Compound & Space group & Case & Method & Remark & Result & experimental value \\
\hline
GaSbTe$_3$ & - & 2D slab & DFT (PBE) & doubtful & electron work function 4.8 eV & - \\
Al$_6$As$_2$PSb$_3$ & Pm, #6 & - & r2SCAN meta-GGA & - & m$_h$* (harmonic average over directions) 0.236 mₑ; alloy formation enthalpy from the Pm parent compounds Al$_6$PAs$_5$ and Al$_6$PSb$_5$ 28.83 meV atom⁻¹ & - \\
AlInTe$_2$ & P$\bar{6}$m2, #187 & - & PBE+D3(BJ) & - & compression modulus 25 GPa & - \\
Ga$_3$Lu(1 1 1) surface & Pm$\bar{3}$m, #221 & 4.8 Å film & r2SCAN meta-GGA & doubtful & electron work function 3.5 eV & - \\
AlCu$_2$InO$_4$ & Pnnm, #58 & neutral indium vacancy defect ($\mathrm{Vac_{In}}$), 32-atom cell & WC & - & total spin moment m$_s$ of the cell 3 Bohr magnetons; maximum local spin moment 0.350 Bohr magnetons & - \\
Al$_2$CeGa$_2$ & I4/mmm, #139 & - & DFT (PBEsol) & - & magnetic moment per atom 0.1 μB/atom & - \\
β-manganese dioxide(1 0 0) surface & P4$_2$/mnm, #136 & 8.9 Å film & DFT (PBE) & not the ground state & electron work function 6.8 eV & MnO2 (β, P42/mnm): work function 5.38 eV (pyrolytic, n-type, high vacuum after heat treatment) \\
TlGaSeTe & R3m & sheet, 2 layers & PBE+D3(BJ) & - & calculated band gap 0.4 eV & - \\
PtTe & R-3m & P substituting for Te, under +1% of biaxial strain in the (0001) plane, 1 in 14 & PW91 & doubtful: it includes the strain energy of another functional's geometry & substitutional energy 0.0 eV & - \\
Al$_3$InN$_6$Sc$_2$(10$\bar{1}$0) surface & P31m, #157 & 14.8 Å film & DFT (PBEsol) & - & VBM depth below vacuum 4.3 eV & - \\
HfTiO4 & P21212 & F substituting for O (next to 2 Hf and 1 Ti), 12.5% F & mBJ & - & calculated largest gap near E$_F$ 3.023 eV; calculated occupied-unoccupied gap 0.698 eV & HfTiO4 (orthorhombic, Pbcn): optical gap 3.42 eV (film, as deposited, indirect allowed transition, XPS Hf:Ti 0.48:0.52, optical absorption) \\
spinel In$_2$MnO$_4$ & - & - & DFT (PBEsol) & not the ground state & density 6.315 g/cm3; mean nearest-neighbour distance 2.106 Å; lattice parameter a 9.017 Å; mean separation ⟨d⟩ between manganese and its 4 closest neighbors 2.075 Å & a = 9.007 Å (powder) \\